Simulation summary

As measured, unstrained ZnSe (F-43m) has a volume of 22.55 Å³/atom (diffraction). r²SCAN predicts that cubic ZnSe (+1.5% uniaxial strain along [111]) has a volume of 22.9 Å^3/atom.
PET-MAD-S 1.6 (machine-learned potential) predicts that Ti2VPd (P42/mmc) has a volume of 15.2 Å^3/atom.
BEEF-vdW predicts that the scandium germanide ScGe (P2_1/m) has a volume of 19.3 Å^3/atom.
When KTaO3 (Pm-3m) is measured, the volume is 12.69 Å³/atom (298 K, diffraction). r²SCAN gives cubic KTaO3 a volume of 12.8 Å^3/atom.
HSE06 gives InAl4N3As2 (R3m) a volume of 15.8 Å^3/atom.
HSE06 predicts that CsRbMg2Bi2 intermetallic (P4mm) has a volume of 37.6 Å^3/atom.
r²SCAN predicts that NbZn2Ga intermetallic (P4/mmm) has a volume of 15.0 Å^3/atom.
HISS gives the cadmium mercury zinc sulfide CdHg2ZnS4 (Amm2) a volume of 23.8 Å^3/atom.